Calculated properties

Crystal  Symmetry  Case  Functional  Result  observed
Ba$_{2}$MnReO$_{6}$  No. 225  transition: Curie  r2SCAN linear response, mean field  linear-response mean-field estimate of the Curie point 292 K  -
TiCl$_{3}$  No. 12  no spin  PBE  atomic volume 27.1 Å3/atom  TiCl3 (C2/m): volume 23.39 Å³/atom (diffraction)
YAlSiSe  No. 156  -  HSE06  formation energy -0.99 eV/atom  -
LiY$_{3}$As$_{2}$Se$_{2}$  No. 166  -  HSE06  atomic volume 23.9 Å3/atom  -
MgMn$_{2}$Ru  No. 216  -  r²SCAN  formation energy -0.04 eV/atom  -
K$_{2}$GeO$_{3}$  No. 36  -  r2SCAN+U  net spin moment 0.00 Bohr magnetons per atom  -
K$_{4}$Zr$_{3}$Sn$_{2}$S$_{10}$  No. 2  -  r2SCAN+rVV10  net spin moment 0.00 Bohr magnetons per atom  -
BeAl$_{3}$B$_{5}$  No. 189  -  PBE  formation energy 0.03 eV/atom  -
LiV$_{2}$Ru$_{4}$As  No. 123  -  r²SCAN  volumetric mass density 9.43 g cm⁻³; E$_{coh}$ per atom 5.18 eV/atom; D(E$_{F}$) 0.13 per eV per atom  -
BaUO$_{4}$  No. 166  -  r²SCAN  bulk elastic modulus 139 GPa  -
NaN$_{2}$  No. 123  -  r²SCAN  decomposition energy (negative if stable) -27 meV atom⁻¹; D(E$_{F}$) 0.46 per eV per atom  -
Zn$_{2}$AuGaO$_{4}$  No. 166  -  r²SCAN  atomic volume 12.0 Å3/atom  -
Ca$_{9}$FeO$_{10}$  No. 166  -  r2SCAN+U  formation energy -3.10 eV/atom  -
HfPt  No. 62  -  r²SCAN  bulk elastic modulus 190 GPa  -
CaMn$_{2}$O$_{4}$  No. 88  -  r2SCAN+U+rVV10  atomic volume 11.5 Å3/atom  CaMn2O4 (Pbcm): volume 10.82 Å³/atom (20 K, diffraction)
K2BeSnTe4  I-42m  -  HSE06  calculated band-gap energy 1.40 eV  -
ScRh$_{2}$Sb  No. 225  -  PBE  net spin moment 0.00 Bohr magnetons per atom  -
Na$_{2}$ZrCl$_{6}$  No. 58  -  PBE  elastic shear modulus 4.7 GPa; modulus of elasticity 12 GPa  -
D4 AgSbTe$_{2}$  -  -  r²SCAN  bulk elastic modulus 53 GPa  AgSbTe2 (Fm-3m): bulk modulus 45 GPa
LiFeO2  P6222  -  r2SCAN+U  formation energy -1.79 eV/atom  LiFeO2 (alloy, Fm-3m): formation enthalpy -750.7 kJ/mol, or -1.945 eV/atom (solution calorimetry)
Li2CoCl4  Fd-3m  -  r2SCAN+U  atomic volume 19.8 Å3/atom  -
Li8MgGe  R3m  -  PBE  atomic volume 18.2 Å3/atom  -
BaHfWO6  P312  -  PBE0  calculated lowest direct bandgap 5.68 eV; volumetric mass density 6.95 g cm⁻³; decomposition energy (negative if stable) 78 meV atom⁻¹  -
MgVO2(OH)2  P21212  -  r2SCAN+D3  net spin moment 0.12 Bohr magnetons per atom  -
FeCoNi$_{2}$  No. 82  -  r²SCAN  atomic volume 10.9 Å3/atom  -
Sc3NiAl5  P-62m  -  r²SCAN  net spin moment 0.00 Bohr magnetons per atom  -
ZrNF  R-3m  -  rev-vdW-DF2  calculated monolayer E$_{g}$,dir − E$_{g}$ 0.00 eV; ionisation energy of a free-standing layer 6.33 eV; vacuum level offset ΔE$_{vac}$ between the two sides of an isolated layer 0.00 eV; calculated band gap shift of the free-standing single layer relative to the bulk 0.01 eV; net magnetic moment per unit area of a freestanding monolayer 0 μB per nm²  -
Nb9Se  C2/m  -  r2SCAN+rVV10  formation energy -0.15 eV/atom  -
CuBr$_{3}$  No. 152  -  rev-vdW-DF2  volumetric mass density 4.56 g cm⁻³; decomposition energy (negative if stable) 162 meV atom⁻¹  -
NaPbBiTe$_{3}$  No. 8  -  r²SCAN  r2SCAN high-frequency relative permittivity 18.88  -
Sc$_{4}$MgH$_{6}$  No. 139  -  r²SCAN  calculated band-gap energy 0.00 eV  -
KAcTe2  Fm-3m  -  r2SCAN+rVV10  formation energy -1.60 eV/atom  -